- MgAgAs-type hafnium nickel tin: PBE volume 19.1 Å3/atom [measured: volume = 18.76 Å³/atom (diffraction)]
- Cs2PdCl6 (Fm-3m): PBEsol volume 29.2 Å3/atom
- Ga2TeSe (R3m, No. 160), +2.25% axial strain in the [1-100] direction: revPBE+D3 volume 29.0 Å3/atom
- HfTa2N3 (P2/m, No. 10): PET-OMat-S (machine-learned potential) volume 11.1 Å3/atom
- D1a WNi4: PBEsol volume 11.3 Å3/atom [measured: volume = 11.67 Å³/atom (diffraction)]
- ScAu2 (I4/mmm, No. 139): PBEsol volume 17.8 Å3/atom
- WMo (Cmmm), -3% biaxial strain in the (001) plane: PET-OMat-S (machine-learned potential) volume 15.4 Å3/atom
- titanium dioxide (C222_1, No. 20): rigid-ion Morse (force field) volume 23.3 Å3/atom [measured: TiO2 (P42/mnm): volume = 10.41 Å³/atom (diffraction)]
- cubic perovskite STO: PBEsol volume 11.8 Å3/atom [measured: volume = 11.91 Å³/atom (diffraction)]
- silicon carbide (Imm2, No. 44), (001) in-plane biaxial strain of -1.5%: PBE volume 10.8 Å3/atom [measured: unstrained SiC (R3m): volume = 10.36 Å³/atom (diffraction)]
- tungsten: PBE volume 16.1 Å3/atom [measured: volume = 15.85 Å³/atom (diffraction)]
- SiGe2P4 (P21/m): PBEsol volume 22.4 Å3/atom
- NaKGeF6 (F-43m, No. 216): PBE volume 15.8 Å3/atom
- TaWSi4 (Cmmm, No. 65), -1.5% axial strain in the [001] direction: PET-MAD-S 1.6 (machine-learned potential) volume 13.6 Å3/atom
- LaAlSi (I4_1md, No. 109), (001) in-plane biaxial strain of +2%: PET-OMat-S (machine-learned potential) volume 23.6 Å3/atom
- ScCu2InO4 (P-3m1), -1% biaxial strain in the (0001) plane: PBE volume 13.5 Å3/atom